At the HSE06 level, Na3La2Sb3 in R-3m shows a calculated band gap of 0.4 eV.
At the DD-RSH-CAM with spin-orbit coupling level, Rb2HgSiS4 in I-42m shows a calculated band gap of 4.1 eV.
At the HSE06 level, HgIBr (mercury(II) bromide iodide) in P21 shows a calculated band gap of 3.0 eV. When HgIBr (alloy, Cmc21) is measured, the band gap is 2.7 eV (approximate absorption edge from UV-vis diffuse reflectance).
According to DD-r²SCANH, KAlO2 (potassium aluminate) in I-42d has a calculated band gap of 8.1 eV.
According to GGA-PBE, Ba2Mn2NiSb4 in P4mm has a calculated band gap of 0.0 eV.
At the r²SCAN level, TiFeCo4Ge2 in R-3m shows a calculated band gap of 0.0 eV.
According to HSE06+D3, Li4NbSe2Cl3 in P-6m2 has a calculated band gap of 1.8 eV.
At the HSE06 level, vacancy-ordered double perovskite Rb2HfBr6 shows a calculated band gap of 4.3 eV.
At the HSE06 level, SrThI6 in P-31c shows a calculated band gap of 4.0 eV.
At the GGA-PBE level, RhSn2 in I4/mcm shows a calculated band gap of 0.0 eV. When it is measured, the band gap is 0 eV (C16, a metal, no gap).
At the r²SCAN+U level, Na6Mn2Cl11 in P-1 shows a calculated band gap of 0.0 eV.
At the HSE06 level, Na2Li2SrP2 in R-3m shows a calculated band gap of 1.8 eV.